| Formula | Space group | System | Theory | Remark | ω_max(Γ) [cm⁻¹] | experimental value |
|---|---|---|---|---|---|---|
| SrPdP | P63/mmc | - | DFT-r2SCAN | without LO-TO splitting | 305 | - |
| Zn1 Zr3 | #223 | - | PET-OMAD-S (machine-learned potential) | without LO-TO splitting | 206 | - |
| C1 O3 Rb1 | #167 | - | DFT-r2SCAN | without LO-TO splitting | 1440 | - |
| Au1 Cl6 Zr1 | #2 | - | rVV10 | without LO-TO splitting | 327 | - |
| hexagonal lanthanum sesquioxide | #164 | strained +5.4% in shear between [11̄00] and [0001] | DFT-PBEsol | without LO-TO splitting | 444 | unstrained La2O3 (P-3m1): highest zone-centre phonon = 408 cm⁻¹ (single crystal, Raman spectroscopy) |
| MnFeZnAl3 | I4/mmm | - | PET-OMat-S (machine-learned potential) | doubtful: it relaxed to a cell whose proportions differ from the given one's by over 8%; without LO-TO splitting | 369 | - |
| As1 Ga1 In1 P1 | #115 | -0.75% uniaxial deformation along [001] | DFT-PBEsol | without LO-TO splitting | 339 | - |
| Mo1 Nb2 O8 | #1 | +2.4% equibiaxial strain in (001) | DFT-PBEsol | without LO-TO splitting | 943 | - |